r2SCAN+rVV10 gives monoclinic Bi4Te4SeS [P2/m] an electron effective mass of 0.11 m_0.
r2SCAN+D3(BJ)-ATM predicts that trigonal KNaPH [P3m1] has a softest optical mode frequency at q = 0 (negative if unstable) of 86.61 cm-1, a direction-averaged optical dielectric constant of 4.254 and a static refractive index n(0) averaged over directions of 2.062.
PBEsol predicts that rhombohedral RbBaSrO6Br [R3m] has a cell volume per atom of 16.9 Å³/atom.
HSE06 gives tetragonal TiNbAu intermetallic [P4/nmm] (at 8 GPa) (remark: without LO-TO splitting) a highest Γ-point phonon frequency of 279 cm-1.
PBEsol predicts that tetragonal RbCd4P2As [P4/mmm] has a formation enthalpy of -0.17 eV per atom.
PET-OMAD-S (machine-learned potential) predicts that hexagonal KCdP (potassium cadmium phosphide) [P63/mmc] has a cell volume per atom of 27.3 Å³/atom.
r²SCAN predicts that Zr2AlN [R-3m] has an elastic stiffness constant C13 of 93.15 GPa, an elastic stiffness constant C33 of 234.8 GPa, an elastic stiffness constant C44 of 84.43 GPa, a Poisson's ratio (Hill) of 0.254, a vL (polycrystal) of 6.762 km s⁻¹ and a transverse elastic wave velocity in the polycrystal of 3.881 km s⁻¹.
r²SCAN predicts that theta-MnN [I4/mmm] (-3% uniaxial strain along [110]) has a mean transverse strain ε_trans of 0.874 %.
HSE06 gives hexagonal MnCoGe [P63/mmc] (+0.8% biaxial strain in the (10-10) plane) (remark: without LO-TO splitting) a highest Γ-point phonon frequency of 260 cm-1.
r²SCAN predicts that tetragonal MnCu8 intermetallic [I4/mmm] (remark: not the ground state) has a cell volume per atom of 11.8 Å³/atom.
r²SCAN gives tetragonal Ti3Zn2Ga intermetallic [P4/mmm] a lattice parameter a of 2.813 Å, a c-axis length of 11.56 Å, a D_calc of 6.244 g/cc and an average nearest-neighbor distance of 2.766 Å.
GW (G0W0@HSE06) gives monoclinic CaZn2PI3 [Pm] a calculated direct band gap of 4.105 eV.
PBEsol gives orthorhombic indium(II) sulfide (InS) [Pnnm] (remark: without LO-TO splitting) a highest Γ-point phonon frequency of 318 cm-1. When InS (Pnnm) is measured, the highest zone-centre phonon is 317.6 cm⁻¹ (single crystal, 300 K, Raman scattering).
HSE06 gives monoclinic SrCa2PbTe4 (strontium calcium lead telluride) [P2/m] a calculated Eg of 2.70 eV.
r2SCAN+D3(BJ) gives triclinic HfSeS4 [P-1] a cell volume per atom of 21.9 Å³/atom.
MACE-MPA-0 (machine-learned potential) gives trigonal Hf2TaW2N5 (hafnium tantalum tungsten nitride) [P3m1] a B0 of 298 GPa.
r²SCAN gives trigonal Hf2NbC3 (hafnium niobium carbide) [P-3m1] a formation enthalpy of -1.01 eV per atom.
r²SCAN gives rhombohedral LaAuCu2 intermetallic [R3m] a lattice parameter a of 4.314 Å, a c-axis length of 15.07 Å, a D_calc of 9.492 g/cc and an average nearest-neighbor distance of 2.687 Å.
SevenNet-l3i5+D3(BJ) (machine-learned potential) gives orthorhombic AlInO2Cl2 [Pmm2] a softest optical mode frequency at q = 0 (negative if unstable) of 57.99 cm-1.
PBEsol on HSE06 bands+SOC gives monoclinic Ga2SSe2 [Cm] an orientation-averaged electron mobility at 300 K of 357.9 cm² V⁻¹ s⁻¹ and a one-third of the trace of the hole mobility tensor at 300 K of 20.26 cm² V⁻¹ s⁻¹.
SevenNet-l3i5 (machine-learned potential) gives PdInSb [P3m1] (remark: doubtful: it relaxed to a cell whose proportions differ from the given one's by over 8%) a softest optical mode frequency at q = 0 (negative if unstable) of 88.76 cm-1.
PBEsol predicts that fluorite-type AuIn2 (+0.5% biaxial strain in the (110) plane) has a softest optical mode frequency at q = 0 (negative if unstable) of 114.1 cm-1.
PBEsol predicts that monoclinic BaAg2HfSe2S2 [C2] (remark: doubtful) has an electron effective mass of 0.59 m_0.
HSE06 gives stannite Cu2CdSnSe4 [I-42m] a calculated Eg of 0.61 eV. In the lab, Cu2CdSnSe4 (I-42m) shows a band gap of 0.96 eV.
HSE06 gives trigonal La2AgGa3 intermetallic [P3m1] (at 1.5 GPa) a softest optical mode frequency at q = 0 (negative if unstable) of 88.40 cm-1.
EAM (force field) gives hexagonal Ni2Co3Pd intermetallic [P-6m2] a softest optical mode frequency at q = 0 (negative if unstable) of 57.33 cm-1.
r²SCAN predicts that orthorhombic Fe6Al3VSi2 (iron aluminum vanadium silicide) [Cmmm] has a lattice parameter a of 3.944 Å, a b-axis length of 11.83 Å, a c-axis length of 5.638 Å, a D_calc of 6.605 g/cc, an average nearest-neighbor distance of 2.392 Å and a smallest first-neighbour distance of aluminum of 2.445 Å.
PBEsol predicts that rhombohedral La2Al2Se (lanthanum aluminum selenide) [R-3m] has a formation enthalpy of -1.08 eV per atom.
PBEsol gives monoclinic Cr2Ta2C3 (chromium tantalum carbide) [C2/m] a formation enthalpy of -0.48 eV per atom.
MACE-MPA-0 (machine-learned potential) gives D022 TaPt3 [I4/mmm] a Hill-averaged shear modulus GH of 113.3 GPa, a Young's modulus E in the Hill approximation of 301.6 GPa, an elastic stiffness constant C11 of 408.7 GPa, an elastic stiffness constant C12 of 253.6 GPa, an elastic stiffness constant C13 of 235.2 GPa and an elastic stiffness constant C33 of 410.8 GPa.
PBEsol predicts that tetragonal TiNi5Al4 intermetallic [P4/mmm] has a calculated Eg of 0.00 eV.
vdW-DF2 predicts that tetragonal Y6ZnGeN8 [P-42m] has a cell volume per atom of 17.7 Å³/atom.